DFT results

According to r2SCAN+D4, hafnium nitride bromide (space group No. 129) has a mean atomic volume of 19 Å³/atom. Measurements on HfNBr (Pmmn) find a volume of 21.12 Å³/atom (diffraction).
At the r2SCAN, from the elastic constants level, Cu2EuNaF8 (space group No. 97) shows a vL (polycrystal) of 4.75 km s⁻¹, a transverse elastic wave velocity vt of the polycrystalline material of 2.53 km s⁻¹ and an elastic Debye temperature of 360 K.